compound	symmetry	case	measured	functional	remark	result
Ni7Zn	Fm-3m	-	-	TM	-	formation energy from the elements -0.07 eV per atom
TeSe3O	P1	at 4 gigapascals	-	DFT-HSE06	-	calculated band gap 1.29 eV
neon (Ne)	Fm-3m	-	-	MN15-L	doubtful	hole effective mass (harmonic mean over directions) 5.136 m₀
Mn4Co3Pt	P4/mmm	-	-	PET-OMat-S (machine-learned potential)	-	lowest q = 0 optical phonon frequency ν_opt (minus sign if imaginary) 82.38 cm^-1
ordered NbSe0.5S0.5	Cm	under biaxial strain of +2% in the (001) plane	-	LAK	-	calculated band gap 0.00 eV
monoclinic barium bismuth oxide	C2/m	+4.5% uniaxial deformation along [001]	unstrained BaBiO3 (C2/m): volume = 16.51 Å³/atom (diffraction)	DFT-r2SCAN	-	V/N 16.9 A^3/atom
Mg5SSeTe3	R3m	+2.4% uniaxial strain along [1-100]	-	MACE-MPA-0+D3(BJ) (machine-learned potential)	-	energy difference ΔE with respect to the unstrained lattice 2.260 meV/atom; applied uniaxial stress (σ > 0 for tension) 1.044 GPa
Pt3Au5	Cmmm	-	-	EAM (force field)	doubtful: it relaxed to a cell whose proportions differ from the given one's by over 8%	polycrystalline shear modulus in the Voigt-Reuss-Hill approximation 32.60 GPa; polycrystalline Young's modulus (Hill) 92.72 GPa; Voigt-Reuss-Hill Poisson ratio ν_VRH 0.422; isotropic aggregate VP 3.470 km/s; vt (polycrystal) 1.273 km/s; elastic-constant Debye temperature TD 170.1 K
Ba2CdS3	P-3m1	-	-	DFT-r2SCAN	-	elastic stiffness constant C33 79.35 GPa; elastic stiffness constant C44 25.44 GPa; Voigt-Reuss-Hill Poisson ratio ν_VRH 0.381; isotropic aggregate VP 3.870 km/s; vt (polycrystal) 1.699 km/s; elastic-constant Debye temperature TD 187.7 K
tellurium(IV) oxide (TeO2)	P42/mbc	-	TeO2 (P41212): volume = 14.70 Å³/atom (diffraction)	rev-vdW-DF2	-	V/N 15.9 A^3/atom
C12H12O4	C2/m	at 4.5 GPa	-	v2-sregTM	doubtful	hole effective mass (harmonic mean over directions) 1.427 m₀
orthorhombic tridymite (silicon dioxide)	C2221	+2% strain along [100], no Poisson relaxation	-	MS-B86bl	-	energy difference ΔE with respect to the unstrained lattice 1.178 meV/atom; applied uniaxial stress (σ > 0 for tension) 1.497 GPa